B5PAsSb3 [R3m, #160], biaxially strained by +1.5% in the (10-10) plane, cell otherwise fixed
functional: CHGNet 0.3.0 (machine-learned potential)
energy difference ΔE with respect to the unstrained lattice: 7.523 meV atom⁻¹
average in-plane stress (σxx + σyy)/2 (tensile > 0): 4.854 GPa

Pt4Pd3Si [I4/mmm, #139], strained +1.12% in shear between [110] and [001]
functional: r²SCAN
lowest ω_opt(Γ) (< 0 if imaginary): 69.91 cm-1

Hf2P2TeSe [Imm2, #44]
functional: r²SCAN
remark: without LO-TO splitting
top zone-centre optical mode: 319 cm-1

BaRh2GaAs [I4mm], +1% biaxial strain in the (100) plane
functional: GGA-PBEsol
cell volume per atom: 20.7 Å3/atom

MgZnGe2As4 [I-4, #82]
functional: r2SCAN-L
formation energy from the elements: -0.26 eV atom⁻¹

ZrNi2B2 [I4/mmm]
functional: r2SCAN+rVV10
cell volume per atom: 10.2 Å3/atom

K2ScH5 [P4/mmm, #123], at the lattice parameters of K2AlH5
functional: DD-RSH-CAM
calculated minimum direct band gap: 5.247 eV

Pd4PtAg4 [I4/mmm], -1% uniaxial strain along [001]
functional: GGA-PBEsol
remark: without LO-TO splitting
top zone-centre optical mode: 186 cm-1

Sc2CS [P63/mmc, #194]
functional: GGA-PBEsol
formation energy from the elements: -1.41 eV atom⁻¹

MoBr6 [R-3], at 8 GPa
functional: r2SCAN+rVV10
ΔV/V: -18.78 %

Li2MgBr2Cl2 [Cmmm]
functional: TM
formation energy from the elements: -1.85 eV atom⁻¹

ScInZr2C4 [Cmmm]
functional: HSE
cell volume per atom: 13.1 Å3/atom

YZr3 [Pmm2, #25]
functional: GGA-PBEsol
remark: without LO-TO splitting
top zone-centre optical mode: 174 cm-1

BaRh3Ge2 [P6/mmm, #191]
functional: GGA-PBEsol
B0: 142 GPa

Li2Ba2SbBi [P-6m2, #187]
functional: optB88-vdW
directional harmonic mean hole mass ⟨1/mh*⟩⁻¹: 0.172 m0
Voigt–Reuss–Hill shear modulus: 24.04 GPa
Hill Young's modulus EH: 57.23 GPa
second-order elastic constant C11: 68.39 GPa
second-order elastic constant C12: 12.35 GPa

CaLa2O4 [Fd-3m, #227]
functional: HSE
calculated bandgap energy: 5.27 eV

K2NaOI [P4/mmm, #123]
functional: r²SCAN
remark: doubtful
directional harmonic mean hole mass ⟨1/mh*⟩⁻¹: 1.474 m0

In2GaAs3 [P3m1, #156], at the lattice parameters of In2GaP3
functional: r²SCAN
lowest ω_opt(Γ) (< 0 if imaginary): 26.15 cm-1

HfNi2Cu [I-4m2, #119]
functional: DFT-LDA
density of electronic states g(E) within roughly 0.2 eV on either side of the Fermi level: 0.260 states/eV per atom
mean magnitude of the group velocity on the Fermi surface: 6.031 10⁵ m/s

BaNbCuAs2 [I-4m2, #119]
functional: HSE
density of electronic states g(E) within roughly 0.2 eV on either side of the Fermi level: 0.541 states/eV per atom

ScZn2In [P4/mmm, #123]
functional: OFR2
formation energy from the elements: -0.31 eV atom⁻¹

SrAg6F8 [R-3, #148]
functional: DFT-LDA
electron band mass: 0.65 m0

Hf2IrRh [Fm-3m, #225]
functional: GGA-PBEsol
formation energy from the elements: -0.86 eV atom⁻¹

CdSm2Y [P4mm, #99]
functional: PET-OMat-S (machine-learned potential)
lowest ω_opt(Γ) (< 0 if imaginary): 74.42 cm-1

CoGe2 [Fm-3m, #225]
functional: GGA-PBEsol
cell volume per atom: 14.5 Å3/atom

Sr2P2O7 [C2/m]
functional: DSH
calculated minimum direct band gap: 9.562 eV

Mn3HgTe4 [P1, #1]
functional: PBEsol+U
magnetization M: 0.00 μ_B/atom

YAg5 [F-43m]
functional: MACE-MPA-0 (machine-learned potential)
Voigt–Reuss–Hill shear modulus: 31.05 GPa
Hill Young's modulus EH: 82.57 GPa
second-order elastic constant C11: 112.2 GPa
second-order elastic constant C12: 64.94 GPa
second-order elastic constant C44: 37.29 GPa
Poisson's ratio (Hill): 0.329

Ag4Ti2SeSTe4 [Cm]
functional: BEEF-vdW
formation energy from the elements: -0.40 eV atom⁻¹

BaAu2P2 [P21/m, #11]
functional: GGA-PBEsol
avg. NN distance rNN: 2.703 Å
length of lattice vector a: 4.515 Å
unit-cell parameter b: 4.561 Å
unit-cell edge length c: 9.951 Å
angle β between the conventional lattice vectors a and c: 90.04 deg
first-shell ⟨d⟩ at the P site: 2.572 Å

W2GeP [Cmm2, #35]
functional: OFR2
density of electronic states g(E) within roughly 0.4 eV on either side of the Fermi level: 0.353 states/eV per atom

chalcopyrite-type LiPN2
functional: DFT-LDA
cell volume per atom: 9.1 Å3/atom
experiment: volume 9.31 Å³/atom (diffraction)